Simulation summary

Calculations on TlScF6 [R-3] (at 15 GPa) with HSE06 hybrid DFT (remark: without LO-TO splitting) yield a top optical phonon of 625 cm⁻¹.
With GGA-PBEsol, we obtain for hexagonal lanthanum(III) oxide (remark: without LO-TO splitting) a top optical phonon of 438 cm⁻¹. When it is measured, the highest zone-centre phonon is 408 cm⁻¹ (single crystal, Raman spectroscopy).
With r2SCAN meta-GGA, we obtain for rhombohedral AlBP2 [#160] (at 6 GPa) (remark: without LO-TO splitting) a top optical phonon of 741 cm⁻¹.
With r2SCAN meta-GGA, we obtain for cubic Co-Al compound Co7Al [#225] (+0.75% uniaxial strain along [001]) (remark: without LO-TO splitting) a top optical phonon of 379 cm⁻¹.
With PBEsol+D3(BJ), we obtain for rhombohedral SrGa2P2 (strontium gallium phosphide) [#166] (remark: without LO-TO splitting) a top optical phonon of 321 cm⁻¹.
With PET-OMAD-S (machine-learned potential), we obtain for BaMgAsBr [P4/nmm] (+2% biaxial strain in the (110) plane, other dimensions held) (remark: without LO-TO splitting) a top optical phonon of 259 cm⁻¹.
Calculations on rhombohedral HfTi2S6 (hafnium titanium sulfide) [#148] with PET-OMat-S+D3(BJ) (machine-learned potential) (remark: without LO-TO splitting) yield a top optical phonon of 364 cm⁻¹.
With HSE12, we obtain for VWIrCu [Pmmm] (remark: without LO-TO splitting) a top optical phonon of 292 cm⁻¹.